{"compound": "La3Al2GaO9", "space_group": "P-3m1, No. 164", "method": "PBE", "a [Å]": 5.437, "c [Å]": 6.662}
{"compound": "Ni2TiO4", "space_group": "Fd-3m", "method": "PBEsol", "a [Å]": 8.267}
{"compound": "GeSe", "space_group": "I4/mmm", "method": "rev-vdW-DF2", "a [Å]": 3.977, "c [Å]": 5.602, "crystallographic density Dx [g/cm³]": 5.684, "mean NN distance [Å]": 2.801, "average distance between Ge and its 6 nearest neighbours [Å]": 2.808, "observed": "GeSe (Pnma): density = 5.6 g/cm³"}
{"compound": "Ta2CSe", "space_group": "P-6m2, No. 187", "method": "PBE", "a [Å]": 3.180, "c [Å]": 6.606, "crystallographic density Dx [g/cm³]": 13.00, "mean NN distance [Å]": 2.392, "shortest interatomic contact [Å]": 2.308}
{"compound": "In5P3Sb2", "space_group": "Cm, No. 8", "system": "substitutional S impurity at the P site (site 1 of 2), 1 out of 9", "method": "r2SCAN", "a [Å]": 7.524, "b-axis length [Å]": 21.90, "c [Å]": 4.395, "avg. dopant–NN distance (4 neighbors) [Å]": 2.672, "volumetric strain based on volume per atom [%]": 1.079}
{"compound": "Ge3Si3N8", "space_group": "R-3m, No. 166", "system": "substitutional Al impurity at the Ge site, 1 out of 6", "method": "PBE", "a [Å]": 5.676, "c [Å]": 13.99, "avg. dopant–NN distance (6 neighbors) [Å]": 1.990, "volumetric strain based on volume per atom [%]": -0.464}
{"compound": "β-cristobalite silicon dioxide", "space_group": "I-42d, No. 122", "method": "r2SCAN", "a [Å]": 4.960, "c [Å]": 7.321, "observed": "a = 5.07, c = 7.17 Å (β-cristobalite)"}
{"compound": "CdCl2-type NiI2", "space_group": "R-3m", "method": "rev-vdW-DF2", "remark": "not the ground state", "a [Å]": 3.918, "c [Å]": 19.55, "crystallographic density Dx [g/cm³]": 5.989, "mean NN distance [Å]": 2.721, "average spacing between neighboring layers [Å]": 6.519, "observed": "a = 3.892 Å (CdCl2 type), density = 5.834 g/cm³ (CdCl2 type, 298 K)"}
{"compound": "Ta2TiC3", "space_group": "I4/mmm, No. 139", "system": "substitutional Mn impurity at the Ti site, 1 out of 5", "method": "PBEsol", "a [Å]": 3.107, "c [Å]": 13.16, "avg. dopant–NN distance (6 neighbors) [Å]": 2.159, "volumetric strain based on volume per atom [%]": -0.661}
{"compound": "chalcopyrite InGaP2", "method": "PBEsol", "a [Å]": 5.671, "c [Å]": 11.22}
{"compound": "VNbO4", "space_group": "I41md", "method": "PBEsol", "a [Å]": 6.625, "c [Å]": 5.891, "crystallographic density Dx [g/cm³]": 5.339, "mean NN distance [Å]": 1.950, "average distance between Nb and its 6 nearest neighbours [Å]": 1.997}
{"compound": "BaMg2Bi2", "space_group": "P-3m1", "method": "r2SCAN", "a [Å]": 4.877, "c [Å]": 8.295, "observed": "a = 4.86, c = 8.22 Å (diffraction)"}
{"compound": "PbSnSSe", "space_group": "R3m, No. 160", "method": "PBEsol", "a [Å]": 4.182, "c [Å]": 20.48, "crystallographic density Dx [g/cm³]": 7.016, "mean NN distance [Å]": 2.921, "shortest interatomic contact [Å]": 2.881}
{"compound": "Ta2Si (ditantalum silicide)", "space_group": "I4/mcm, No. 140", "system": "substitutional Ge impurity at the Si site, 1 out of 8", "method": "LDA", "a [Å]": 6.108, "c [Å]": 5.042, "avg. dopant–NN distance (10 neighbors) [Å]": 2.617, "volumetric strain based on volume per atom [%]": 0.493}
{"compound": "W3MoS4Se4", "space_group": "P-6m2, No. 187", "system": "substitutional P impurity at the Se site (site 1 of 2), 8.33% P doping", "method": "PBE+D3(BJ)", "a [Å]": 3.212, "c [Å]": 24.67, "avg. dopant–NN distance (3 neighbors) [Å]": 2.411, "volumetric strain based on volume per atom [%]": -0.730}
{"compound": "Na2Pt", "space_group": "Cmcm, No. 63", "system": "substitutional Ag impurity at the Pt site, 1-in-8 doping, with +1.5% equibiaxial strain parallel to (10-10)", "method": "PBE", "a [Å]": 5.014, "c [Å]": 6.226, "avg. dopant–NN distance (11 neighbors) [Å]": 3.246, "volumetric strain based on volume per atom [%]": 0.862}
{"compound": "MgCd4Te5", "space_group": "I-4m2, No. 119", "system": "substitutional Sb impurity at the Te site (site 2 of 3), 20% Sb doping", "method": "PBEsol", "a [Å]": 4.497, "c [Å]": 33.40, "avg. dopant–NN distance (4 neighbors) [Å]": 2.808, "volumetric strain based on volume per atom [%]": -0.848}
{"compound": "Sb4SSe3I4", "space_group": "Pm, No. 6", "method": "PBE+D3(BJ)", "a [Å]": 8.587, "b-axis length [Å]": 4.096, "c [Å]": 10.32}
{"compound": "InTaO4 (indium orthotantalate)", "system": "thin (001)-oriented layer, ca. 8 Å thick", "method": "PBEsol", "a [Å]": 4.841, "b-axis length [Å]": 5.808, "mean NN distance [Å]": 1.936, "thickness d from the bottommost to the topmost atom [Å]": 6.871}
{"compound": "In2PAs", "space_group": "P-4m2, No. 115", "method": "LDA", "a [Å]": 4.185, "c [Å]": 11.80}
{"compound": "Ga2SeS", "space_group": "P3m1, No. 156", "system": "substitutional As impurity at the S site (site 4 of 4), 1 out of 12", "method": "PBE+D3(BJ)", "a [Å]": 3.715, "c [Å]": 31.06, "avg. dopant–NN distance (3 neighbors) [Å]": 2.424, "volumetric strain based on volume per atom [%]": 0.154}
{"compound": "ZrGa2-type TiAl2", "method": "LDA", "a [Å]": 3.863, "b-axis length [Å]": 11.95, "c [Å]": 3.928, "crystallographic density Dx [g/cm³]": 3.731, "mean NN distance [Å]": 2.683, "shortest interatomic contact [Å]": 2.668, "observed": "a = 3.959, b = 12.094, c = 4.032 Å (diffraction, on the paper's own axes); TiAl2 (I41/amd): density = 3.512 g/cm³ (X-ray density)"}
{"compound": "NaYBi", "space_group": "I4/mmm, No. 139", "system": "substitutional Mg impurity at the Bi site, 10% Mg doping", "method": "PBE", "a [Å]": 4.473, "c [Å]": 17.72, "avg. dopant–NN distance (9 neighbors) [Å]": 3.304, "volumetric strain based on volume per atom [%]": 0.032}
{"compound": "chalcopyrite copper aluminium diselenide", "space_group": "I-42d, No. 122", "method": "PBEsol", "a [Å]": 5.569, "c [Å]": 11.05, "observed": "a = 5.617, c = 10.92 Å (chalcopyrite, 298 K)"}